First-principles data

## CuAg3O2 [R-3m]
DFT-PBE results
heat of formation: -0.19 eV atom⁻¹

## Fe(111) surface [Fm-3m], 7.9 Å film
DFT-PBE results
remark: doubtful
WF: 5.11 eV
measured: Fe (Im-3m): work function = 4.81 eV ((111) face)

## MgCdZn4O6 [P3m1], N substituting for O (site 6 of 6), 5.56% N
DFT-PBEsol results
remark: doubtful: the moment doesn't fit the electron count, so bands are partly filled on this k-mesh
computed electronic gap between occupied and empty levels: 0.000 eV

## MgZnHf2O6 [R3]
MACE-MPA-0+D3(BJ) (machine-learned potential) results
arithmetic mean of the Voigt and Reuss shear moduli: 82.39 GPa
VRH Young's modulus: 211.9 GPa
highest phonon frequency at q = 0 for the cell used in the calculation: 742.7 cm-1
Hill-averaged Poisson ratio: 0.286
polycrystalline longitudinal sound velocity: 5.935 km/s
isotropic aggregate VS: 3.249 km/s

## AlB3P4 [P-43m]
DFT-PBEsol results
remark: doubtful
average ε∞: 10.09
orientationally averaged refractive index in the long-wavelength limit: 3.177

## Janus PtSSe
DFT-PBEsol results
average Fermi velocity: 4.107 10⁵ m/s

## LiSc2Pt(110) surface [Fm-3m], 4.6 Å film
DFT-PBEsol results
WF: 3.49 eV

## WTaS3Se [P3m1], neutral vacant S site (site 2 of 6), 36-atom cell, from the pure elements
PET-MAD-S 1.6 (machine-learned potential) results
remark: doubtful: it includes the strain energy of another functional's geometry
formation energy E_f: 3.69 eV